Simulation summary

GGA-PBEsol gives CrCdSTe (space group P3m1) (on the lattice of CrMnSTe) a total magnetic moment per atom of 0.56 μB/atom.
PET-OMAD-S (machine-learned potential) gives SnWO5 (space group Pm) (remark: without LO-TO splitting) a highest-frequency Γ mode without LO–TO splitting of 873 cm^-1.
GGA-PBEsol gives tetragonal TaNiAl2 intermetallic (space group I4/mmm) (at 6 GPa) a cell parameter a of 3.809 angstrom, a unit-cell parameter c of 7.698 angstrom, a crystal density of 8.731 g/cc, a ⟨dNN⟩ of 2.693 angstrom, a shortest bond length from Ni to its first coordination sphere of 2.693 angstrom and a maximum first-shell Ni–neighbour separation r_max of 2.708 angstrom.
Stillinger-Weber (force field) gives a 2D form of MoSSe (biaxially strained in plane by +3%) a lowest ω_opt(Γ) (< 0 if imaginary) of 131.7 cm^-1.
Stillinger-Weber (force field) gives orthorhombic CdHgSeTe (space group Pmm2) a relative energy vs. the I-4m2 polymorph of -6.56 meV per atom.
PBEsol+D3(BJ) predicts that rhombohedral copper lead phosphide (Cu4PbP10) (space group R3m) (remark: doubtful: it includes the strain energy of another functional's geometry) has a formation energy from the elements of -0.07 eV per atom.
revPBE predicts that FeNiO2 (space group C2/m) has a total magnetic moment per atom of 0.00 μB/atom.
GGA-PBE gives MnVO4 (space group Cmmm) a total magnetic moment per atom of 0.62 μB/atom.
GGA-PBEsol predicts that hexagonal PdFe2 intermetallic (space group P63/mmc) has a formation energy from the elements of 0.19 eV per atom.
SevenNet-l3i5 (machine-learned potential) gives monoclinic ordered Hf0.6Zr0.4N (space group C2/m) (+4.5% (001) biaxial strain) a cell volume per atom of 12.5 Å³/atom.
PBE+U predicts that rhombohedral BaO7Sb2V2 (space group R32) has a cell volume per atom of 19.7 Å³/atom.
GGA-PBEsol predicts that tetragonal potassium aluminum fluoride (KAlF4) (space group I-4m2) (remark: without LO-TO splitting) has a highest-frequency Γ mode without LO–TO splitting of 776 cm^-1.
GFN1-xTB (tight binding) gives trigonal SSeW (space group P3m1) (+0.8% (0001) biaxial strain) (remark: doubtful) an electron effective mass of 0.91 m_0.
GGA-PBE predicts that tetragonal H2Mg has a calculated minimum direct band gap of 4.493 eV.
GGA-PBE gives tetragonal CoPtNi intermetallic (space group I4mm) a density of states N(E) averaged over approximately EF ± 0.2 eV of 1.167 states/eV per atom, a mean Fermi velocity ⟨vF⟩ of 3.062 10⁵ m/s, a spin polarisation of the electronic states near the Fermi level of -67.25 %, a maximum local spin moment of 1.856 μB, a Drude plasma energy ħω_p averaged over directions of 6.245 eV and a Drude ħω_p (ab-plane component) of 6.691 eV.
GGA-PBE predicts that hexagonal tungsten chromium nitride (WCr3N4) (space group P-6m2) (-2.4% biaxial strain parallel to (11-20), zero out-of-plane strain) (remark: doubtful) has a density of states N(E) averaged over approximately EF ± 0.2 eV of 0.630 states/eV per atom, a strain energy Es of 29.98 meV per atom and an average of the two in-plane principal stresses (tension taken as positive) of -23.85 GPa.
Experimentally, unstrained BeO (P42/mnm) has a volume of 6.97 Å³/atom (diffraction). r²SCAN gives beta-BeO (-1% (001) biaxial strain) a cell volume per atom of 7.0 Å³/atom.
SevenNet-l3i5 (machine-learned potential) gives monoclinic scandium indium nitride (Sc4In3N7) (space group C2/m) (+2% strain along [010], no Poisson relaxation) a strain energy Es of 4.454 meV per atom and a longitudinal stress in uniaxial tension (+) or compression (−) of 5.605 GPa.
GGA-PBEsol gives rhombohedral magnesium cadmium zinc sulfide (Mg2CdZn2S5) (space group R3m) a hole eff. mass (directional harmonic avg.) of 0.564 m_0.
r2SCAN0 predicts that monoclinic N2OSiZr (space group P21) has a calculated band-gap energy of 5.51 eV.
r²SCAN gives SnGe3Se2Te2 (space group C2/m) a cell parameter a of 13.89 angstrom, a unit cell dimension b of 4.164 angstrom, a unit-cell parameter c of 7.251 angstrom, a crystal density of 6.016 g/cc, a ⟨dNN⟩ of 2.842 angstrom and a lattice parameter β (conventional cell) of 99.39 degrees.
Measurements on HfC (Fm-3m) find a density of 12.7 g/cm³ (ceramic, 298 K). GGA-PBEsol gives hexagonal hafnium carbide (HfC) (space group P63/mmc) a crystal density of 10.83 g/cc, a ⟨dNN⟩ of 2.209 angstrom, a cell parameter a of 3.826 angstrom, a unit-cell parameter c of 4.607 angstrom and an average distance from the Hf site to its 4 nearest neighbors of 2.233 angstrom.
MACE-MPA-0 (machine-learned potential) predicts that orthorhombic Al4As2PSb (space group Pmm2) has a K0 of 76 GPa.
r2SCAN+D3(BJ) gives rhombohedral MoSTe (space group R3m) (-2.4% biaxial strain parallel to (0001), zero out-of-plane strain) a calculated band-gap energy of 0.62 eV.
PBE+U predicts that rhombohedral silver rhodium iron oxide (AgRh3Fe2O8) (space group R3m) has a cell volume per atom of 11.8 Å³/atom.
r²SCAN predicts that tetragonal PtCu intermetallic (space group P4/mmm) (at 9 GPa) has a density of states N(E) averaged over approximately EF ± 0.2 eV of 0.770 states/eV per atom and a mean Fermi velocity ⟨vF⟩ of 4.484 10⁵ m/s.
PET-OMat-S (machine-learned potential) predicts that orthorhombic ordered NbAs0.25P0.75 (space group Pmm2) (+2% (001) biaxial strain) has a strain energy Es of 13.83 meV per atom and an average of the two in-plane principal stresses (tension taken as positive) of 6.394 GPa.
PET-MAD-S 1.6 (machine-learned potential) predicts that orthorhombic niobium titanium silicide (NbTi3Si4) (space group Pmmm) has a lowest ω_opt(Γ) (< 0 if imaginary) of -68.96 cm^-1.
r²SCAN predicts that HfTa2MoC4 (space group R3m) (-3% uniaxial strain along [1-100]) has a strain averaged over the two transverse directions of 0.741 %.
r2SCAN+rVV10 predicts that tetragonal OSZr (space group I-4m2) has a calculated minimum direct band gap of 1.116 eV.
GGA-PBEsol gives orthorhombic hafnium vanadium nitride (Hf2VN3) (space group Immm) (AFM stacking of FM (110) layers) a cell volume per atom of 10.6 Å³/atom.
GGA-PBEsol gives tetragonal Ge2OSeZr2 (space group P4mm) (using the Zr2Ge2SO cell parameters) (remark: doubtful) a density of states N(E) averaged over approximately EF ± 0.2 eV of 0.099 states/eV per atom.